DFT results

r2SCAN+rVV10 predicts that scheelite-type yttrium orthovanadate has a volume of 12 Å³/atom. As measured, YVO4 (I41/amd) has a volume of 13.28 Å³/atom (diffraction).